Formula & Space group & expt. & Theory & Atomic volume [Å³ per atom] \\
\hline
rock-salt tin arsenide & #225 & - & r²SCAN+rVV10 & 23.4 \\
NbPtSi & #62 & volume 15.00 Å³/atom (diffraction) & DFT-PBE & 15.4 \\